{"compound": "cobalt(III) chloride", "space_group": "P-31m", "method": "rev-vdW-DF2", "onset of strong absorption (10 per μm) [eV]": 1.358, "reflectance at 589 nm [%]": 19.36, "refractive index at 589 nm": 2.361, "extinction coefficient at 589 nm": 0.644, "refractive index at 193 nm": 0.723, "extinction coefficient at 193 nm": 0.110}
{"compound": "CuInSnTeSe3", "space_group": "P1", "system": "uniaxial strain ∥ [010]: -1.2%", "method": "r2SCAN", "energy relative to the unstrained cell [meV/atom]": 0.378, "uniaxial stress, positive in tension [GPa]": -0.326}
{"compound": "LiGeBiTe3", "space_group": "P3m1", "method": "HSE06", "elastic constant C33 [GPa]": 46.14, "elastic constant C44 [GPa]": 8.04, "Poisson's ratio (Hill average)": 0.302, "longitudinal speed of sound in a polycrystal [km/s]": 2.853, "transverse speed of sound in a polycrystal [km/s]": 1.518, "elastic Debye temperature [K]": 164.9}
{"compound": "LaTaO4", "space_group": "Cmc21", "method": "HSE06", "volume [Å³/atom]": 13.7, "experiment": "volume = 13.63 Å³/atom (diffraction)"}